DFT results

rSCAN run on Hf2SrBaO6 in No. 123, on the lattice of BaSrTi2O6 finished: CBM effective mass = 0.43 m0
LDA run on HfTi3O8 in C222, +1.2% uniaxial strain along [010] finished: total energy per atom referenced to zero strain = 0.517 meV per atom, uniaxial tensile stress (negative in compression) = 1.386 GPa
revPBE run on TiSiO4 in No. 5 finished: CBM effective mass = 2.57 m0
LAK run on VTa3C4 in No. 12 finished: calculated Eg = 0.0 eV
GGA-PBEsol run on Cu4S2SeTe in No. 156 (remark: doubtful) finished: crystal density = 5.681 g/cm3
SevenNet-l3i5 (machine-learned potential) run on MgHg3O4 in Pm (remark: without LO-TO splitting) finished: highest optical phonon frequency at Γ = 469 cm-1
GGA-PBEsol run on GaSbP2 in No. 46 finished: formation energy from the elements = -0.1 eV/atom
HSE06@PBE run on NbBiSn2O6 in No. 38 finished: calculated smallest valence-to-conduction band gap at the same k-point = 3.479 eV
GGA-PBE run on SiGeN2O in No. 9 finished: CBM effective mass = 0.43 m0
GGA-PBE run on BiTaBa6Na2O12 in No. 148 (remark: doubtful: it includes the strain energy of another functional's geometry) finished: formation energy from the elements = -2.5 eV/atom
GGA-PBE run on Ga in Cmce finished: volume = 21 Å3/atom; vs experimental value: volume 19.47 Å³/atom (diffraction)
GGA-PBEsol run on Ti2CaBaO6 in No. 38, on the lattice of BaSrTi2O6 (remark: doubtful) finished: harmonic average of the effective mass of holes over crystal directions = 1.230 m0
r²SCAN+rVV10 run on RuZrSr2O6 in No. 87 (remark: doubtful: it includes the strain energy of another functional's geometry) finished: formation energy from the elements = -2.9 eV/atom
GGA-PBEsol run on Co6MoTi in No. 187, +2.4% biaxial strain in the (0001) plane, other dimensions held finished: electronic density of states near the Fermi level (within about 0.2 eV) = 1.022 states/eV per atom, total energy per atom referenced to zero strain = 24.00 meV per atom, ⟨σ∥⟩ (tension positive) = 13.51 GPa
SCAN run on AuLi2 in No. 140 finished: volume = 17 Å3/atom
GGA-PBE run on V2O3 in Pnma, on the lattice of Ti2O3 finished: electronic density of states near the Fermi level (within about 0.4 eV) = 0.716 states/eV per atom, spin polarisation near the Fermi level = 66.71 %, maximum local spin moment = 1.703 μ_B; vs experimental value: unstrained V2O3 (C2/c): ordered moment 1.2 μB (for V, neutron diffraction)
r²SCAN run on B2 FeCo in No. 221 (remark: doubtful: it includes the strain energy of another functional's geometry) finished: energy relative to the P2/c phase = -120.2 meV per atom
GGA-PBEsol run on Mn3CdZn2 in Cmmm finished: net spin moment = 1.5 μB/atom
r²SCAN run on GaAl3As3Bi in No. 160 finished: formation energy from the elements = -0.4 eV/atom
GGA-PBEsol run on In2AlGaSe6 in P1 finished: harmonic average of the effective mass of holes over crystal directions = 0.397 m0
GGA-PBEsol run on ringwoodite (Mg2SiO4), -2.4% uniaxial strain along [110], other dimensions held (remark: without LO-TO splitting) finished: highest optical phonon frequency at Γ = 838 cm-1; vs experimental value: unstrained Mg2SiO4 (spinel, Fd-3m): highest zone-centre phonon 837 cm⁻¹ (powder, micro-Raman)
GFN1-xTB (tight binding) run on GaInN2 in No. 122 finished: energy relative to the P-6m2 phase = -246.0 meV per atom
GGA-PBEsol run on CoRuSi4 in No. 166, at 2.5 GPa finished: electronic density of states near the Fermi level (within about 0.2 eV) = 0.351 states/eV per atom
SevenNet-0 (machine-learned potential) run on Si2GeSn in No. 156, -1% biaxial strain in the (0001) plane finished: volume = 24 Å3/atom
GFN1-xTB (tight binding) run on Al3GaAs3Sb in No. 44 finished: volume = 23 Å3/atom
GFN1-xTB (tight binding) run on Al3P2As in Imm2 (remark: without LO-TO splitting) finished: highest optical phonon frequency at Γ = 402 cm-1
SCAN run on SnMgN2 in No. 160 finished: volume = 14 Å3/atom
SCAN run on V2MnCrO8 in No. 12, +1% biaxial strain in the (001) plane finished: maximum local spin moment = 3.587 μ_B
GGA-PBE run on WZrN2 in No. 123, at 4.5 GPa finished: electronic density of states near the Fermi level (within about 0.2 eV) = 0.521 states/eV per atom, mean magnitude of the group velocity on the Fermi surface = 6.055 10⁵ m/s
MACE-MPA-0 (machine-learned potential) run on Al2InP3 in No. 156 finished: volume = 23 Å3/atom
GGA-PBE run on Sn2CaSrO6 in No. 123 finished: CBM effective mass = 0.21 m0
GGA-PBEsol run on Sn2SSe in No. 166 finished: crystal density = 5.798 g/cm3, average nearest-neighbour interatomic distance = 2.902 Å, a = 4.137 Å, cell parameter along the c axis = 20.20 Å, mean bond length between the Sn site and its 6 nearest neighbours = 2.923 Å